First-principles data

TlPbTa₂O₅F₃ [P2₁/c] by HSE06 -> calculated bandgap 4.1 eV
YBiTe₃ [R3̄m] by HSE06 -> calculated bandgap 1.0 eV
Ge₇Si₅ [P31m] by HSE06 -> calculated bandgap 0.8 eV
In6Se7 [P21/m] by HSE06 -> calculated bandgap 0.3 eV [lab value: band gap 0.34 eV (monoclinic, In6Te7 type, indirect)]
BeSiB₂N₄ [I4̄] by HSE06 -> calculated bandgap 4.8 eV
Ag3TaS4 [I-42m] by HSE06 -> calculated bandgap 2.0 eV
sulvanite-type Cu₃TaTe₄ by DD-r²SCANH with spin-orbit coupling -> calculated bandgap 1.7 eV
Lu₃Ga₂Al₃O₁₂ garnet by r2SCAN -> calculated bandgap 5.1 eV
AgVO₃ [Pm] by r²SCAN+U -> calculated bandgap 2.1 eV
sulvanite Cu₃VS₄ [P4̄3m] by HSE06 -> calculated bandgap 2.0 eV [lab value: band gap 1.3 eV (infrared absorption edge)]
Ta₂Fe₄InGa [P4/mmm] by HSE06 -> calculated bandgap 0.0 eV
Cs₃LiSi₄As₄Te₄ [R3m] by HSE06 -> calculated bandgap 2.3 eV
Ra₂Sr₄Ge₃N₄ [Ccce] by r2SCAN (remark: without spin-orbit coupling) -> calculated bandgap 0.0 eV
LiGaSiSe₄ [I4̄] by DD-r²SCANH with spin-orbit coupling -> calculated bandgap 3.9 eV
K₅(O₂)Br₃ [C2/m] by HSE06 -> calculated bandgap 3.1 eV
Zn₇O₆S [R3] by an optimally tuned hybrid with spin-orbit coupling -> calculated bandgap 3.4 eV
BiNbO4 [P2/c] by G0W0 with spin-orbit coupling -> calculated bandgap 3.3 eV [lab value: BiNbO4 (phase not stated): band gap 3.5 eV]
CaSnSe2 [R-3m] by HSE06 -> calculated bandgap 1.4 eV
CuBe₁₈BSe₁₆S₄ [P4̄2m] by HSE06 -> calculated bandgap 3.2 eV
Bi₈SiF₆ [I4mm] by HSE06 -> calculated bandgap 0.3 eV
ErZrRuIr [F-43m] by HSE06 (remark: 4f levels left out) -> calculated bandgap 0.0 eV
Cd4Ge3SiAs8 [P-4] by HSE06 -> calculated bandgap 0.8 eV
Pb4Hf3TiO12 [Pc] by HSE06 -> calculated bandgap 3.6 eV
CaYAlO₄ [I4mm] by r2SCAN -> calculated bandgap 4.1 eV